Computed values

r2SCAN predicts that Mg3Co4Al8 (space group Fm-3m) has a volume per atom of 14.1 Å^3/atom.

PBEsol predicts that rhombohedral Hf₂TaNbC₄ (space group R-3m, rhombohedral) has a volume per atom of 11.5 Å^3/atom.

HSE06 gives monoclinic AgScHfSe₄ (space group Pm, monoclinic) a volume per atom of 26.3 Å^3/atom.

HSEsol gives monoclinic Pb₂PtHfSn₂O₁₂ (space group P2/c, monoclinic) a volume per atom of 12.0 Å^3/atom.

r2SCAN gives monoclinic ZnMoO₄ (space group C2/m, monoclinic) a volume per atom of 13.4 Å^3/atom. Experimentally, ZnMoO4 (P-1) has a volume of 14.27 Å³/atom (diffraction).

r2SCAN gives ScZrTa2C4 (space group P2/m) a volume per atom of 11.8 Å^3/atom.

r2SCAN predicts that ScGe2 (space group Cmcm) has a volume per atom of 18.4 Å^3/atom.

r2SCAN gives Ti₂AlC MAX phase a volume per atom of 13.9 Å^3/atom.

r2SCAN+rVV10 gives hexagonal Sr₃(BO₃)P (space group P6₃/mmc, hexagonal) a volume per atom of 18.9 Å^3/atom. Experiment gives it a volume of 19.02 Å³/atom (diffraction).

r2SCANh predicts that tetragonal NaCaMg₄Cr₄Si₅O₂₀(AsO₄) (space group I-4c2, tetragonal) has a volume per atom of 10.1 Å^3/atom.

r2SCAN predicts that tetragonal Ru₂O₅ (space group P4₂/mnm, tetragonal) has a volume per atom of 12.6 Å^3/atom.

r2SCAN predicts that WC-type NbN has a volume per atom of 10.9 Å^3/atom. In the lab, it shows a volume of 10.44 Å³/atom (diffraction).

r2SCAN predicts that hexagonal Hf₂In₂N (space group P6₃/mmc, hexagonal) has a volume per atom of 18.7 Å^3/atom.

r2SCAN predicts that Zr3AlC (space group Pm-3m) has a volume per atom of 18.4 Å^3/atom.

r2SCAN gives orthorhombic Sc₂WO₆ (space group Pbcn, orthorhombic) a volume per atom of 11.5 Å^3/atom.

r2SCAN gives tetragonal MgVOsIr (space group P4mm, tetragonal) a volume per atom of 14.2 Å^3/atom.

HSEsol predicts that rhombohedral Ag₃ScSb₂S₆ (space group R-3, rhombohedral) has a volume per atom of 25.0 Å^3/atom.

r2SCAN+rVV10 gives triclinic Cu₂HfI₆ (space group P-1, triclinic) a volume per atom of 34.6 Å^3/atom.

r2SCAN predicts that trigonal CsGaH₃ (space group P-3m1, trigonal) has a volume per atom of 21.7 Å^3/atom.

r2SCAN+rVV10 gives orthorhombic Sr₄Pd (space group Cmmm, orthorhombic) a volume per atom of 45.4 Å^3/atom.

r2SCAN predicts that rhombohedral Li₄Zn₃S₅ (space group R3m, rhombohedral) has a volume per atom of 17.0 Å^3/atom.

r2SCAN0 predicts that monoclinic LiSr₁₅(O₂)₁₆ (space group Cm, monoclinic) has a volume per atom of 13.6 Å^3/atom.

r2SCAN predicts that monoclinic Li₂MgHfZrN₄ (space group P2/c, monoclinic) has a volume per atom of 10.6 Å^3/atom.

HSE06 predicts that triclinic Bi₁₂RhTa₂TcO₂₈ (space group P1, triclinic) has a volume per atom of 14.9 Å^3/atom.